Computed values

1. VGaF3 (No. 221), biaxial ε∥ = +2%, (001) plane: PBEsol average volume per atom 13.9 Å^3/atom
2. MgLa2CoCu (No. 123): MACE-MPA-0 (machine-learned potential) average volume per atom 26.4 Å^3/atom
3. ordered PbGe0.25Si1.75 (No. 156), at a pressure of 8 GPa: r2SCAN average volume per atom 23.3 Å^3/atom
4. Ba2HfO4 (No. 139): BEEF-vdW average volume per atom 17.1 Å^3/atom
5. SmFe2C2 (I4/mmm): PET-OMat-S (machine-learned potential) average volume per atom 11.8 Å^3/atom
6. Ti6Mn5Al (Immm): SevenNet-0 (machine-learned potential) average volume per atom 13.7 Å^3/atom
7. TaNbCo4 (F-43m): MACE-MPA-0 (machine-learned potential) average volume per atom 12.8 Å^3/atom
8. InS (No. 216), at a pressure of 1.5 GPa: PBEsol average volume per atom 28.6 Å^3/atom; vs experiment: InS (Pnnm) at ambient pressure: volume 23.29 Å³/atom (diffraction)
9. Zr8Cu2GaPd (No. 89): r2SCAN average volume per atom 19.7 Å^3/atom
10. Rh2I5Br (Cm): optPBE-vdW average volume per atom 33.4 Å^3/atom
11. MgCd2Hg2Te5 (Imm2): PBEsol average volume per atom 34.2 Å^3/atom
12. full-Heusler Co2FeSi, uniaxial strain ∥ [111]: +3%: PBEsol average volume per atom 10.8 Å^3/atom